Simulation summary

MACE-MPA-0 (machine-learned potential) run on Pb5SSe4 [I4/mmm], -0.75% biaxial strain in the (110) plane finished: V/N = 29.3 Å³ per atom
SevenNet-l3i5 (machine-learned potential) run on GaY3N4 [#215] finished: K0 = 119 GPa
r2SCAN+D3(BJ)-ATM run on Hf3Zr2S3Se7 [#156], +1.5% (0001) biaxial strain finished: theoretical Eg = 0.76 eV
PBEsol+D3(BJ) run on zinc-blende GaN [#216] (remark: doubtful: it includes the strain energy of another functional's geometry) finished: ΔEf = -0.59 eV atom⁻¹; vs experiment: GaN (P63mc): formation enthalpy -130 kJ/mol (a quantity whose measured values have been debated)
PBE+U run on RbNi2F6 [C2/c] finished: ΔEf = -2.37 eV atom⁻¹
DFT-PBEsol run on SnGeN2 [#46], +1.2% shear, axes [001] and [100] finished: theoretical minimum direct band gap = 1.457 eV
PET-MAD-S 1.6 (machine-learned potential) run on TaTi2Al6 [#21], at 5 GPa finished: V/N = 15.7 Å³ per atom
DFT-PBEsol run on Y2Pt2BiSb [#160] finished: V/N = 23.8 Å³ per atom
DFT-PBE run on Ba3Ti2SnO9 [#25], [100] axis strained uniaxially by +0.8% finished: E_strained − E_unstrained = 0.498 meV/atom, longitudinal stress in uniaxial tension (+) or compression (−) = 1.562 GPa
SevenNet-0 (machine-learned potential) run on HfWTi2C4 [#12], +5.4% shear, axes [100] and [010] finished: E_strained − E_unstrained = 15.10 meV/atom, shearing stress (τ) = 8.671 GPa
PET-OMAD-S (machine-learned potential) run on Pb2ZrSnO6 [#25], +1% (001) biaxial strain finished: V/N = 14.2 Å³ per atom
DFT (LDA) run on ZrTiS4 [#115] finished: unit-cell parameter a = 4.244 Å, length of lattice vector c = 6.137 Å, mass density = 4.015 g/cm3, average nearest-neighbour interatomic distance = 2.459 Å, d_min(Ti–first shell) = 2.424 Å, first-shell Ti bond distance (max.) = 2.424 Å